DFT results

Al₂PbS₄ (space group Cccm, orthorhombic), +2% biaxial strain in the (001) plane / PBEsol / longest distance from Al to its first shell of neighbours 2.302 Å / strain normal to the (001) plane -1.392 %
orthorhombic lanthanum tantalate / PBE / energy of formation -3.26 eV/atom
Mo₂W₂Nb₃ (space group Fmm2, orthorhombic), +0.75% biaxial strain in the (001) plane / PET-OMat-S (machine-learned potential) / volume 17.0 Å³/atom
Nb₂TaN₃ (space group Pmn2₁, orthorhombic), -1.6% biaxial strain in the (001) plane / r²SCAN (remark: doubtful) / energy relative to the unstrained cell 14.25 meV/atom
Ba2CuTeSe6 (space group I4/m) / r²SCAN / density of states within about 0.2 eV of the Fermi level 0.230 states/eV per atom
sodium antimonide (space group Pmm2, orthorhombic), at 4 GPa / r²SCAN (remark: doubtful) / density of states within about 0.2 eV of the Fermi level 0.183 states/eV per atom / mean Fermi velocity 7.759 10⁵ m/s
Au2PbP2 (space group Cmcm) / r2SCAN+SOC / calculated band gap 0.00 eV
rock-salt PbSe (space group Fm-3m), started as R3m / GFN1-xTB (tight binding) / energy relative to the Cmcm structure 12.32 meV/atom
delta-SnAu / PET-OMat-S (machine-learned potential) / shear modulus (Hill average) 19.22 GPa / Young's modulus (Hill average) 52.61 GPa / elastic constant C11 84.06 GPa / elastic constant C12 56.46 GPa / elastic constant C13 50.04 GPa / elastic constant C33 127.2 GPa; vs expt.: Young's modulus = 87 GPa (nanoindentation)
CaEu₂O₃ (space group C2/c, monoclinic) / PBE+U / lattice constant a 6.215 Å / lattice constant b 10.76 Å / lattice constant c 6.191 Å / β of the conventional cell 109.3 °
Cd₃SeTe₂ (space group Imm2, orthorhombic), at 2 GPa / PBEsol / longest distance from Se to its first shell of neighbours 2.625 Å / change in volume -3.928 %
PtHfS₄ (space group P2/m, monoclinic) / MACE-MPA-0+D3(BJ) (machine-learned potential) / volume 19.9 Å³/atom
InCdScO₄ (space group R3m, rhombohedral), +2.4% biaxial strain in the (0001) plane, other dimensions held / PBEsol / mean distance to the nearest neighbour 2.142 Å / shortest distance from In to its first shell of neighbours 2.268 Å / longest distance from In to its first shell of neighbours 2.282 Å
PdCoB (space group Ima2, orthorhombic) / MACE-MPA-0 (machine-learned potential) / lowest optical phonon at the zone centre (negative if imaginary) 57.49 cm⁻¹
Mn₂LiO₃ (space group C2/c, monoclinic) / PBE (remark: not the ground state) / net moment 1.33 μB/atom
Al₅InN₅As (space group P3m1, trigonal) / PBEsol / bulk modulus 138 GPa
GaRhLi₂ (space group F4̄3m, cubic) / rev-vdW-DF2 / volume 13.4 Å³/atom; vs expt.: volume = 13.72 Å³/atom (diffraction)
Nb₂LiNaO₆ (space group R3, rhombohedral), +1% biaxial strain in the (0001) plane / PBEsol / strain normal to the (0001) plane -0.577 %
MoW₂O₉ (space group Cmmm, orthorhombic) / SevenNet-0 (machine-learned potential) (remark: without LO-TO splitting) / top optical phonon 935 cm-1
Al3PAs2 (space group Imm2) / GFN1-xTB (tight binding) / shear modulus (Hill average) 31.74 GPa / Young's modulus (Hill average) 82.46 GPa / Poisson's ratio (Hill average) 0.299 / Vickers hardness (empirical estimate) 4.793 GPa / longitudinal speed of sound in a polycrystal 5.732 km/s / transverse speed of sound in a polycrystal 3.069 km/s
BiNi₂LiO₄ (space group C2/m, monoclinic) / PBE+U / energy of formation -1.39 eV/atom
AgPtTa₃W₃ (space group Pmmm, orthorhombic), -2.25% biaxial strain in the (001) plane / EAM (force field) (remark: doubtful: it relaxed to a cell whose proportions differ from the given one's by over 8%) / energy relative to the unstrained cell 20.77 meV/atom / mean in-plane stress, positive in tension -8.986 GPa
ReSeO₆ (space group P6/mmm, hexagonal), at 3 GPa / LDA / lattice constant a 7.132 Å / lattice constant c 7.438 Å / density 5.491 g/cm³ / mean distance to the nearest neighbour 1.850 Å / shortest distance from O to its first shell of neighbours 1.821 Å / longest distance from O to its first shell of neighbours 1.898 Å
Cd₃Zn₂Mg₃S₈ (space group Pm, monoclinic) / LDA / hole mass (harmonic mean over directions) 0.474 m_e